Calculated properties

Pb3GeO5 (P-43m, cubic) / rSCAN / formation energy per atom: -1.33 eV per atom
BaAs2O6 (C2/c), +1.5% uniaxial strain along [001] / r2SCAN / effective mass of electrons: 0.51 m_e
tungsten silicide (Pnma, orthorhombic) / optB88-vdW (remark: doubtful: it includes the strain energy of another functional's geometry) / formation energy per atom: -0.22 eV per atom; vs observed: WSi2 (I4/mmm): formation enthalpy -91.8 kJ/mol
VMo3Te8 (Pmm2, orthorhombic) / HSE06 / magnetic moment: 0.08 Bohr magnetons per atom
CaB2F8 (P-3m1, trigonal) / LDA / calculated VBM–CBM gap: 7.60 eV
1T-platinum disulphide, shear strain of +4.5% between the [11-20] and [0001] directions / optB86b-vdW (remark: doubtful) / hole effective mass (harmonic mean over directions): 0.511 m_e
Ni2ZrMg (P4_2/mmc, tetragonal) / vdW-DF2 / density of states within about 0.4 eV of the Fermi energy: 0.754 states/eV per atom
ordered CuGa0.5Al0.5O2 (P-3m1, trigonal), (0001) in-plane biaxial strain of +0.8% / optB88-vdW / mean atomic volume: 10.8 Å³/atom
Si3CGe2 (P-4m2, tetragonal) / LDA / calculated VBM–CBM gap: 0.00 eV
ordered W0.75Mo0.25O3 (I4mm, tetragonal) / HSE06 / calculated VBM–CBM gap: 1.44 eV
Co2PuSi2 (Fmmm, orthorhombic) / MS-PBEl (remark: doubtful) / density of states within about 0.4 eV of the Fermi energy: 1.405 states/eV per atom / spin polarization ratio near the Fermi energy: 67.25 % / maximum site-projected spin moment: 4.874 μ_B
Mn2Pd3 (I4/mmm), spins up-up-down / r2SCAN / magnetic moment: 0.61 Bohr magnetons per atom
W5Ti4 (I4/mmm, tetragonal) / EAM (force field) / stiffness matrix element C44: 114.7 GPa / Hill-averaged Poisson ratio: 0.302 / longitudinal wave velocity of the polycrystalline aggregate: 4.968 km s⁻¹ / isotropic aggregate V_S: 2.644 km s⁻¹ / Debye temperature from elastic constants: 344.7 K
Ru3Nb2 (I4/mmm, tetragonal) / r2SCAN / formation energy per atom: -0.19 eV per atom
manganese(III) bromide (R-3, rhombohedral), magnetic ordering: ferromagnetic / r2SCAN / maximum site-projected spin moment: 4.022 μ_B
1T-vanadium(IV) telluride (P-3m1, trigonal), under uniaxial strain of -0.5% in the [0001] direction / rev-vdW-DF2 / magnetic moment: 0.25 Bohr magnetons per atom
CeFe2Zn3 (P6/mmm) / r2SCAN+SOC (remark: doubtful) / density of states within about 0.4 eV of the Fermi energy: 1.385 states/eV per atom / maximum site-projected spin moment: 2.690 μ_B / maximum on-site orbital magnetic moment (absolute value): 0.312 μ_B
tin(II) oxide (Pmn2_1, orthorhombic) / rev-vdW-DF2 / calculated VBM–CBM gap: 1.43 eV; vs observed: SnO (P4/nmm): band gap 0.7 eV
α-molybdenum diboride (P6/mmm, hexagonal) / PET-OMat-S (machine-learned potential) / mean atomic volume: 8.8 Å³/atom; vs observed: volume 8.14 Å³/atom (diffraction)
MgGeF6 (P-31c) / BEEF-vdW (remark: doubtful) / hole effective mass (harmonic mean over directions): 7.708 m_e
Cu4W3NbTi4 (P-1, triclinic) / HSE12s / density of states within about 0.4 eV of the Fermi energy: 0.536 states/eV per atom
Pt2HfS3Se3 (P3m1, trigonal) / PET-MAD-S 1.6+D3(BJ) (machine-learned potential) / K_0: 45 GPa
yttrium monotelluride (P6_3/mmc, hexagonal) / r2SCAN / mean atomic volume: 29.4 Å³/atom; vs observed: YTe (Fm-3m): volume 28.57 Å³/atom (diffraction)
Hf4CO (Pmm2, orthorhombic) / HSE06 (remark: doubtful: it includes the strain energy of another functional's geometry) / energy relative to the I41md ordering: 10.14 meV atom⁻¹
ScTlO2 (Ima2, orthorhombic) / r2SCAN / calculated E_g (direct): 3.171 eV
Pd4Co2Fe3Mn (Pmm2, orthorhombic) / PET-OMat-S (machine-learned potential) / formation energy per atom: 0.02 eV per atom
Al2RhRu2Nb (P4mm, tetragonal) / r2SCAN / lattice parameter along the a axis: 3.061 Å / length of lattice vector c: 9.096 Å / ρ: 8.805 g/cm3 / mean NN distance: 2.608 Å
mercury tetraborate (Cmcm, orthorhombic) / LDA / calculated E_g (direct): 3.381 eV
Hf2TiCrN4 (Pmm2), +0.8% biaxial strain in the (100) plane / LDA / magnetic moment: 0.24 Bohr magnetons per atom
shandite-type In2Ni3Se2 / MS-PBEl / reflectance at 589 nm: 43.88 % / refractive index at 589 nm: 3.168 / Im(ñ) at 589 nm: 2.283 / refractive index at 193 nm: 1.378 / Im(ñ) at 193 nm: 2.395
C9H5N (P-1, triclinic), pressure: 1.5 GPa / PBEsol+D3 (remark: doubtful) / effective mass of electrons: 1.76 m_e
CuGaO2 (C2), I-4 order / PBEsol (remark: doubtful: a label or description may not fit the structure that was computed) / energy relative to the I-42d ordering: -6.920 meV atom⁻¹